Calculated properties

Compound; Space group; System; observed; Method; Remark; V/N [Å^3/atom]
Y2Hf3NbRh6; I4mm; -; -; PET-OMat-S (machine-learned potential); -; 18
Sr6In2O; Fm-3m; -1% uniaxial strain along [111]; -; MACE-MPA-0 (machine-learned potential); -; 34
ordered Si0.375Ge0.625O2; #1; pressure: 1.5 GPa; -; DFT-r2SCAN; -; 12
Mn8Ga; #139; -; -; DFT-PBEsol; -; 11
Sc2Ti2O7; Fd-3m; -; -; DFT-r2SCAN; -; 11
tritantalum pentanitride; #63; uniaxial strain ε = -3% along [001]; unstrained Ta3N5 (Cmcm): volume 12.73 Å³/atom (diffraction); DFT-PBEsol; -; 13
MnPt2Co3; C2/m; -; -; DFT-PBEsol; -; 12
WNb; R-3m; -; -; DFT-PBEsol; -; 17
AgNi8In3; #160; biaxially strained by +0.5% in the (10-10) plane; -; DFT-r2SCAN; -; 13
PbSn2ZnTe4; #99; -; -; DFT-r2SCAN; -; 31
Mn5Sn6; #71; -; -; DFT-r2SCAN; "not the ground state; doubtful: it relaxed to a cell whose proportions differ from the given one's by over 8%"; 21
SrPbSSe; #160; -; -; DFT (LDA); -; 27
In3Al2BSb6; #156; -; -; optPBE-vdW; -; 32
AgBGeO4; I-4; -; -; DFT-r2SCAN; -; 12
Hf2S3; #12; -; -; DFT-HSE06; -; 20
Sc6BC; #10; -; -; DFT-PBEsol; -; 20
PdNiGe2; #99; -; -; DFT-r2SCAN; -; 14
ZnAl2SnN4; #6; -; -; DFT-r2SCAN; -; 12
Al3BiTe2; #139; -; -; AM05; -; 25
MnFe5CoNi; #71; biaxially strained by +3% in the (001) plane; -; DFT-PBEsol; -; 11
Pt2Al; #62; biaxially strained by +2.4% in the (010) plane; -; PET-MAD-S 1.6 (machine-learned potential); -; 15
Bi3InSe6; #160; -; -; GFN1-xTB (tight binding); -; 26
Sc4P3S; Cmmm; -1.6% biaxial strain in the (100) plane; -; SevenNet-0 (machine-learned potential); -; 18
MgPbHg6Se8; #6; -; -; DFT-PBEsol; -; 30
Sc2Ge2O5; #164; -; -; r2SCAN+rVV10; -; 13
Cu3IrZn8; #221; -; -; PET-OMat-S (machine-learned potential); -; 17
ZrCrSe4; #10; -; -; r2SCAN+rVV10; -; 23
Nb2CSe2; #166; C2/m before relaxation; -; vdW-DF3-opt2; -; 17
Zr2C; P-3m1; -; -; DFT-PBEsol; -; 17
Ti3Ir; #71; -; Ti3Ir (Pm-3n): volume 15.71 Å³/atom (diffraction); DFT-PBEsol; -; 15
Ti2S3; R-3; -; -; PET-OMAD-S (machine-learned potential); -; 17
Y4IrTe3; Cmmm; Cmmm order; -; DFT-r2SCAN; -; 29